ordered Mg0.25Hg0.75S in P3m1, +6.75% shear strain between [1-100] and [0001] | hybrid DFT (HSE06) | lowest optical phonon at the zone centre (negative if imaginary) 24.07 cm⁻¹
CsKMg2SbAs in Imm2 | DFT (r2SCAN) | volume 32.6 Å³ per atom
Si4CGe3 in P3m1 | PET-OMAD-S (machine-learned potential) | volume 18.2 Å³ per atom
Ga3AlPAs3 in Pmm2 | DFT (PBEsol) (remark: doubtful) | mean electronic relative permittivity 11.89 | long-wavelength refractive index (mean over directions) 3.448
LuScSe2O6F2 in Pm | DFT (PBEsol) | volume 15.0 Å³ per atom
Ba2TiTaO6 in P4/mmm | hybrid DFT (HSE06) | density of states within about 0.2 eV of the Fermi level 0.139 states/eV per atom
FePt in P4/nmm | SevenNet-0 (machine-learned potential) (remark: doubtful: it relaxed to a cell whose proportions differ from the given one's by over 8%) | volume 13.7 Å³ per atom [observed: FePt (P4/mmm): volume = 13.70 Å³/atom (diffraction)]
Ag2HgGeS2Se2 in Fmm2 | WC (remark: without LO-TO splitting) | top optical phonon 345 cm⁻¹
KRb2P in Fm-3m | MN15 | computed smallest direct gap 2.140 eV
InGaTe2 in I4/mcm | DFT (r2SCAN) (remark: doubtful: differences from other cells or methods may come from unequal k-meshes, smearings or other settings; without LO-TO splitting) | top optical phonon 229 cm⁻¹
HgZn4Te5 in R3m | DFT (r2SCAN) | mean electron mass 0.08 electron masses
Pb2HgSeTe2 in Imm2 | DFT (r2SCAN) | volume 30.9 Å³ per atom
LaIrNi in Imma | hybrid DFT (HSE06) | density of states within about 0.2 eV of the Fermi level 0.463 states/eV per atom
NaMgVO4 in Cmcm | DFT (LDA) (remark: doubtful: it includes the strain energy of another functional's geometry) | energy of formation -2.71 eV per atom
Ir2CuAl in P4mm | DFT (r2SCAN) | volume 13.2 Å³ per atom
KSrNb2O6 in P4/mmm | WC | volume 12.9 Å³ per atom
HgPdAu6 in I4/mmm | PET-MAD-S 1.6 (machine-learned potential) | shear modulus (Hill average) 19.71 GPa | Young's modulus (Hill average) 56.00 GPa | elastic constant C11 128.7 GPa | elastic constant C12 113.7 GPa | elastic constant C13 107.6 GPa | elastic constant C33 140.8 GPa
CoSnO2 in P63/mmc, on the lattice of CrSnO2 | DFT (PBEsol) | lowest optical phonon at the zone centre (negative if imaginary) 39.58 cm⁻¹
LaMgNi2Ga2 in P-3m1, at 9 GPa | DFT (r2SCAN) | density of states within about 0.2 eV of the Fermi level 0.531 states/eV per atom
Cr2MoMn in R-3m | DFT (PBEsol) (remark: doubtful) | bulk modulus 213 GPa
MgV2O6 in Amm2 | hybrid DFT (HSE06) | lattice constant a 5.124 Å | lattice constant b 5.423 Å | lattice constant c 9.612 Å | density 2.763 g/cm³ | mean distance to the nearest neighbour 1.739 Å
KNaRb2Se2 in P4mm | SevenNet-l3i5 (machine-learned potential) | energy of formation -0.93 eV per atom
BeMg2Zn2Te5 in R3m, -1.2% uniaxial strain along [1-100] | DSH | computed band gap 3.13 eV
tetragonal LaVO4 in I41/amd | SCAN+rVV10 | energy of formation -3.39 eV per atom
InSiTe3 in P-31m, -2.4% uniaxial strain along [1-100] | HSE06+D3 | computed band gap 0.99 eV
Sn5GeSi4C2 in Cm, -2% biaxial strain in the (001) plane | PET-MAD-S 1.6 (machine-learned potential) (remark: without LO-TO splitting) | top optical phonon 812 cm⁻¹
Sn2PbSTe2 in Cm | DFT (r2SCAN) | volume 31.2 Å³ per atom
Fe3GaAl2 in P4/mmm, -3.6% biaxial strain in the (001) plane, other dimensions held | DFT (PBEsol) | net moment 0.32 μB per atom
Y2Cu3Ga in Cm | MACE-MPA-0 (machine-learned potential) | lowest optical phonon at the zone centre (negative if imaginary) 73.69 cm⁻¹
TaIr in P4/mmm, +1.5% uniaxial strain along [100], other dimensions held | hybrid DFT (HSE06) | lowest optical phonon at the zone centre (negative if imaginary) 119.6 cm⁻¹
Ta2NbVN4 in Pmm2 | PET-OMat-S (machine-learned potential) | energy of formation -1.16 eV per atom
CSi3 in P3m1 | DFT (PBEsol) | lattice constant a 3.383 Å | lattice constant c 17.62 Å | density 2.747 g/cm³ | mean distance to the nearest neighbour 2.017 Å